First-principles data

Formula	Space group	System	Functional	Remark	Result	measured
InAl3SbAs3	#156	-	DFT (PBEsol)	-	harmonic mean of the directional hole effective masses 0.192 m_e	-
hübnerite (manganese tungstate)	-	-	WC	-	harmonic mean of the directional hole effective masses 0.882 m_e; maximum local spin moment 4.378 Bohr magnetons	ordered moment 4.5 μB (wolframite, monoclinic P2/c, for Mn, 9 K, neutron diffraction)
Pb2I3Br	P-3m1	-	optB88-vdW	-	harmonic mean of the directional hole effective masses 0.998 m_e	-
Zn2Ga3AlO8	#166	+5.4% shear strain between [1-100] and [0001]	mBJ	doubtful	harmonic mean of the directional hole effective masses 1.911 m_e	-
C7H5P	Pc	-0.5% uniaxial strain along [010]	DFT (r2SCAN)	doubtful: the cell may not be fully relaxed	harmonic mean of the directional hole effective masses 3.457 m_e	-
Li2PtBr6	#225	-	DFT (r2SCAN)	doubtful	harmonic mean of the directional hole effective masses 1.024 m_e	-
C17H15NO4	#1	-1% biaxial strain in the (001) plane	rVV10	doubtful	harmonic mean of the directional hole effective masses 5.911 m_e	-
magnesium sulfide (MgS)	#63	-	r2SCAN+rVV10	-	harmonic mean of the directional hole effective masses 1.026 m_e	-